First-principles data

PET-MAD-S 1.6 (machine-learned potential) run on cubic Si₃As₄ (I-43d) finished: volume per atom = 21.3 Å3/atom
optB88-vdW run on hexagonal Zn₃TlPAs₂ (P-6m2), biaxially strained by -1% in the (0001) plane finished: volume per atom = 22.6 Å3/atom
GGA-PBE run on ilmenite-type MgGeO₃ (R-3) finished: harmonic mean of the directional hole effective masses = 2.076 m_0
revPBE run on rhombohedral Fe₂O₃ (R-3c), ε_biax = -3% in the (0001) plane, all other strains zero finished: net magnetic moment μ = 0.40 Bohr magnetons per atom [expt.: unstrained Fe2O3 (α (hematite), R-3c): saturation moment per atom = 0.002 μB (in a saturating field, along perpendicular to [111], weak ferromagnetic moment of canted antiferromagnet)]
GGA-PBEsol run on CoNiSn (P3m1) finished: volume per atom = 13.3 Å3/atom [expt.: CoNiSn (P63/mmc): volume = 12.76 Å³/atom (diffraction)]
GFN1-xTB (tight binding) run on orthorhombic ordered W₀.₇₅Mo₀.₂₅S₂ (Imm2), biaxially strained by -1.6% in the (010) plane finished: harmonic mean of the directional hole effective masses = 1.070 m_0
GGA-PBE run on orthorhombic AgCuAu₂Sn₂ (Immm) finished: a-axis length = 4.048 Å, lattice parameter b = 4.282 Å, lattice parameter c = 13.78 Å, ρ = 11.17 g/cc, mean distance to the closest neighbouring atom = 2.780 Å, shortest bond length from Sn to its first coordination sphere = 2.781 Å
PET-OMat-S (machine-learned potential) run on cubic Hf₃N₄ (I-43d) finished: incompressibility = 146 GPa [expt.: Hf3N4 (cubic Th3P4 type, I-43d): bulk modulus = 250 GPa (approximate, preliminary, pressure derivative fixed at 4)]
PET-OMat-S (machine-learned potential) run on hexagonal ordered Pd₂Si₀.₅Ge₀.₅ (P-6m2) finished: formation enthalpy = -0.46 eV atom⁻¹
GGA-PBEsol run on hexagonal ordered TiSi₀.₅Ge₀.₅ (P-6m2), biaxially strained by -2.4% in the (0001) plane finished: ε_zz (z normal to the (0001) plane) = 2.989 %
SevenNet-0 (machine-learned potential) run on tetragonal MgF₂, ε = -4.5% along [100], all other strain components zero finished: E(ε) − E(0) = 9.367 meV/atom, uniaxial tensile stress (negative in compression) = -6.013 GPa
GGA-PBE run on Co4GeSi3 (R3), +0.5% biaxial strain in the (0001) plane finished: calculated E_gap = 0.00 eV